First-principles data

DFT (PBEsol) run on CeSb (Fm-3m), +2% biaxial strain in the (001) plane, other dimensions held finished: magnetic moment = 0.40 μ_B/atom; vs measured: unstrained CeSb (field-aligned paramagnetic phase above the 1/3 plateau, Fm-3m): saturation moment per atom = 1 μB (single crystal, SQUID magnetometry)
DFT (PBEsol) run on YTaO4 (P-4m2), at 10 GPa finished: computed band gap = 2.32 eV; vs measured: YTaO4 (phase not stated) at ambient pressure: optical gap = 5.0 eV (luminescence excitation spectrum)